Computed values

SnSb2Te4 [R-3m, no. 166], -1.2% equibiaxial strain in (0001); r²SCAN+rVV10; volume 32.3 Å³ per atom [measured: unstrained SnSb2Te4 (R-3m): volume = 31.94 Å³/atom (diffraction)]
Zr6In2N [Fm-3m]; DFT (PBEsol); density 7.423 g/cm³; mean distance to the nearest neighbour 2.448 Å; lattice constant a 8.912 Å; mean distance from the Zr site to its first shell of neighbours 2.247 Å
LaTiAu2Zn [I-4m2, no. 119]; r²SCAN+rVV10; formation energy -0.52 eV per atom
VSn [P213, no. 198]; WC (remark: doubtful: it includes the strain energy of another functional's geometry); energy relative to the P6/mmm structure 134.3 meV/atom
Sn2AsS [R-3m, no. 166], uniaxial strain ∥ [11-20]: -3.6%, transverse dimensions constant; HISS (remark: doubtful); energy relative to the unstrained cell 9.030 meV/atom
ordered Zn0.2Cd0.8Se [R3m, no. 160]; PET-MAD-S 1.6 (machine-learned potential); elastic constant C44 14.65 GPa; Poisson's ratio (Hill average) 0.350; longitudinal speed of sound in a polycrystal 3.627 km/s; transverse speed of sound in a polycrystal 1.742 km/s; elastic Debye temperature 192.9 K
TaSc2Ru3 [P4/mmm, no. 123]; DFT (PBEsol); bulk modulus 189 GPa
PbGe3 [I-42d, no. 122]; DFT (PBEsol) (remark: without LO-TO splitting); highest zone-center phonon frequency 258 cm⁻¹
CuAgN2C2O2 [C2/m, no. 12]; AFQMC; cohesive energy 4.177 eV/atom
Li2AgBiBr6 [R3], +2% biaxial strain in the (0001) plane; DFT (PBEsol); lowest optical phonon at the zone centre (negative if imaginary) 38.56 cm⁻¹; mean electronic relative permittivity 5.034; long-wavelength refractive index (mean over directions) 2.244; birefringence (extraordinary less ordinary index) -0.004
KGaSe2 [C2/c, no. 15], +1.6% equibiaxial strain in (001); DFT (PBEsol); lowest optical phonon at the zone centre (negative if imaginary) 26.14 cm⁻¹; mean electronic relative permittivity 4.706; long-wavelength refractive index (mean over directions) 2.169
NiAs-type CrTe; DFT (LDA); volume 20.8 Å³ per atom [measured: volume = 21.31 Å³/atom (diffraction)]
NbNi2Cu [P4/mmm], on the lattice of NbIr2Cu; HISS; calculated band gap 0.00 eV
La2ScAg [P4mm, no. 99]; N12; density of states within about 0.2 eV of the Fermi level 1.670 states/eV per atom; mean Fermi velocity 2.320 10⁵ m/s; Drude plasma energy (mean over directions) 3.373 eV; Drude plasma energy (in the basal plane) 3.481 eV; Drude plasma energy (along c) 3.145 eV; resistivity times mean free path, ρλ (mean over directions) 12.50 10⁻¹⁶ Ω m²
LuScHf2Ge8 [Cm, no. 8]; SevenNet-0 (machine-learned potential); bulk modulus 81 GPa
Ba4MgCd [P4/mmm]; hybrid DFT (HSE06); elastic constant C33 20.11 GPa; elastic constant C44 8.81 GPa; Poisson's ratio (Hill average) 0.210; longitudinal speed of sound in a polycrystal 2.582 km/s; transverse speed of sound in a polycrystal 1.565 km/s; elastic Debye temperature 140.2 K
MgYNi2Bi2 [P-3m1, no. 164]; DFT (PBEsol); lowest optical phonon at the zone centre (negative if imaginary) 61.39 cm⁻¹
Na2InSbI6 [R3]; DFT (PBEsol); volume 39.7 Å³ per atom
ScHfSnN [P-6m2]; DFT (PBEsol); bulk modulus 139 GPa
Ca4GeS5 [I4, no. 79]; DFT (r2SCAN); bulk modulus 57 GPa
ordered GaAs0.6Sb0.4 [R3m, no. 160]; DFT (LDA); calculated band gap 0.00 eV [measured: GaAs0.6Sb0.4 (alloy, F-43m): band gap = 0.95 eV (298 K, E0 transition; flash-evaporated films and bulk samples, optical measurement)]
Lu2Si2O7 [P21/c, no. 14]; r²SCAN+D3(BJ); mean electronic relative permittivity 3.133; long-wavelength refractive index (mean over directions) 1.770 [measured: Lu2Si2O7 (C2/m): refractive index = 1.74 (Ce-doped)]
HgIn4P4Se [R3m, no. 160]; DFT (r2SCAN); lowest optical phonon at the zone centre (negative if imaginary) 21.74 cm⁻¹
Mg2Zn3S4Te [R3m, no. 160], +1.5% equibiaxial strain in (0001); DFT (LDA); volume 22.4 Å³ per atom